First-principles data

Calculations on trigonal gold copper germanide AuCuGe2 in No. 164 (under biaxial strain of +1% in the (10-10) plane) with PET-MAD-S 1.6 (machine-learned potential) yield a mean atomic volume of 17.4 Å³ per atom. Calculations on hexagonal Sr3B2Mn3O12 in No. 189 with PBE+U yield a ΔEf of -2.52 eV atom⁻¹. Calculations on monoclinic Sn5GeSi10 in No. 3 with GFN1-xTB (tight binding) yield a bulk modulus of 66 GPa. With HSE06@PBE, we obtain for a sheet of In6TeSSe4 (+1.6% uniaxial strain in its plane, at right angles to a shortest lattice vector) (remark: doubtful) a VBM depth below vacuum of 6.22 eV. Calculations on tetragonal thallium silver iodide TlAgI2 in No. 123 with DFT-HSE06 yield a calculated direct band gap of 2.183 eV. Calculations on cubic titanium germanide TiGe in No. 216 (keeping the SnGe lattice) with PET-MAD-S 1.6 (machine-learned potential) yield an elastic stiffness c11 of 27.55 GPa, an elastic stiffness c12 of 32.82 GPa and an elastic stiffness c44 of -1.57 GPa. Calculations on SrCaHf2O6 in Fm-3m with LDA+U (remark: doubtful) yield a direction-averaged hole mass mh (harmonic mean) of 1.230 m₀. Calculations on trigonal zirconium selenide ZrSe2 in No. 164 with r²SCAN+rVV10 yield a bulk modulus of 34 GPa. With optB88-vdW, we obtain for hexagonal rubidium lithium oxide RbLiO in No. 194 a Debye temperature from elastic constants of 372.6 K. Calculations on tetragonal sodium copper oxide NaCuO in No. 139 (under biaxial strain of -1.2% in the (001) plane) with DFT-PBE yield a mean atomic volume of 15.4 Å³ per atom. As measured, unstrained NaCuO (I4/mmm) has a volume of 15.27 Å³/atom (diffraction). Calculations on bromellite (BeO) (biaxially strained by +1% in the (0001) plane, cell otherwise fixed) with DFT-r2SCAN yield a calculated E_gap of 8.09 eV. Experiment gives unstrained BeO (wurtzite, P63mc) a band gap of 10.6 eV. Calculations on Cd2ZnS3 in Imm2 with r²SCAN+rVV10 yield a ΔEf of -0.89 eV atom⁻¹.